La2Pd6P3 (P-62m)
functional: PBEsol
formation enthalpy: -1.0 eV atom⁻¹

SrCd2P2 (P-3m1)
functional: r2SCAN
optical dielectric constant calculated with r2SCAN: 9.64

InAsSe3 (Cmc21)
functional: rev-vdW-DF2
volume: 25 Å^3/atom

ZnAlSbTe (Pmm2)
functional: r²SCAN+rVV10
net magnetic moment μ: 0.0 μ_B/atom

HfTi3 (P63/mmc)
functional: PBEsol
net magnetic moment μ: 0.0 μ_B/atom

HfPd12Ge3 (P4/mmm)
functional: r2SCAN
volume: 15 Å^3/atom

La6Mg23Sb (Fm-3m)
functional: r2SCAN
bulk modulus B_0: 40 GPa

LiNbO2 (P63/mmc)
functional: r2SCAN
ρ_calc: 5.75 g cm⁻³
energy relative to the most stable decomposition products: -117 meV/atom
cohesive energy: 6.02 eV atom⁻¹

LaMgGa4 (P6/mmm)
functional: r²SCAN+rVV10
volume: 20 Å^3/atom

ZrTiC2 (R-3m)
functional: r2SCAN
bulk modulus B_0: 242 GPa

Ag2ZnSnSeS3 (Cm)
functional: r²SCANh
calculated band gap: 1.1 eV

Fe2Co3Ga (P-3m1), neutral v_{Co}, Co-rich
functional: r2SCAN
E_form: 1.4 eV

K2BaO2 (P-3m1)
functional: HSE06
calculated smallest direct band-gap energy E_g,dir: 4.01 eV
calculated E_gap with SO coupling: 3.62 eV

Mo4Cr3 (I4/mmm), (110)-oriented surface, without spin polarization
functional: r2SCAN
WF: 4.6 eV

Tl2GeSe3 (P-1)
functional: r2SCAN
formation enthalpy: -0.5 eV atom⁻¹

Cu2HgSiS4 (Pmn21), Pt_{Cu}
functional: r²SCAN, against HSE06's band edges
donor depth below E_c: 1.03 eV
acceptor level position above E_v: 0.82 eV
depth of the defect's deepest level from the nearer band edge: 0.81 eV

RbNdW2O8 (C2/c)
functional: r2SCAN
volume: 14 Å^3/atom

Ta4GeB (P4/nbm), (101)-oriented surface
functional: r2SCAN
γ_surf: 2.8 J/m2

Ag2MgGeSe4 (I-4)
functional: r2SCAN
formation enthalpy: -0.6 eV atom⁻¹

Ba8CoNb7O28 (Cm)
functional: HSEsol
formation enthalpy: -2.8 eV atom⁻¹

NiIn24As7Se48 (P1)
functional: r²SCAN+rVV10
remark: the magnetic order is undecided
net magnetic moment μ: 0.0 μ_B/atom

Lu2Ni2Al (Immm)
functional: r²SCAN+rVV10
formation enthalpy: -0.6 eV atom⁻¹

WMoO6 (Amm2), (010)-oriented surface
functional: r2SCAN
γ_surf: 0.6 J/m2

wolframite-type ZnWO4
functional: r²SCAN+U+rVV10
volume: 11 Å^3/atom
experiment: volume = 11.07 Å³/atom (293 K, diffraction)